Computed values

crystal & symmetry & functional & result & measured \\
\hline
PdTe$_2$ & #164 & r²SCAN & E$_{coh}$ 3.22 eV per atom & - \\
Cu$_{12}$Sb$_4$S$_{13}$ tetrahedrite & - & PBE & formation energy -0.23 eV per atom & formation enthalpy -929 kJ/mol (at 298 K, by electromotive force measurements) \\
beta-NaBH$_4$ & #137 & PBE+D3 & calculated E$_g$ 6.29 eV & - \\
orthorhombic SrPbO3 & Pnma & PBE+D3 & calculated minimum direct band gap 0.88 eV & band gap 1.76 eV (optical) \\
filled skutterudite PrRu₄P₁₂ & - & AM05 & elastic modulus C$_{33}$ 320 GPa; elastic modulus C$_{44}$ 107 GPa; elastic modulus C$_{66}$ 107 GPa & - \\
TmPO$_4$ & #141 & PBE & volume per atom 11.8 Å³ per atom & volume 11.62 Å³/atom (diffraction) \\
rock-salt KBr & #225 & revPBE+D3 & maximum phonon frequency at Γ with the non-analytical term correction 162 cm^-1; zone-centre longitudinal optic mode frequency 162 cm^-1 & zone-centre LO phonon 165 cm⁻¹ (infrared reflectivity oscillator fit) \\
Ru2VSi & Fm-3m & r²SCAN & volume per atom 12.9 Å³ per atom & - \\
rock-salt VN & - & rev-vdW-DF2 & compression modulus 329 GPa & VN (B1, Fm-3m): bulk modulus 268 GPa (film on MgO substrate, may not reflect bulk value) \\
Y3Sc2Al3O12 & Ia-3d & PBEsol & volume per atom 11.6 Å³ per atom & volume 11.55 Å³/atom (diffraction) \\
Cs2W3O9(TeO3) & P63 & optB86b-vdW & elastic modulus C$_{33}$ 53.6 GPa; elastic modulus C$_{44}$ 22.7 GPa; elastic modulus C$_{66}$ 49.9 GPa & - \\
HfAu & #129 & PBEsol & formation energy -0.57 eV per atom & - \\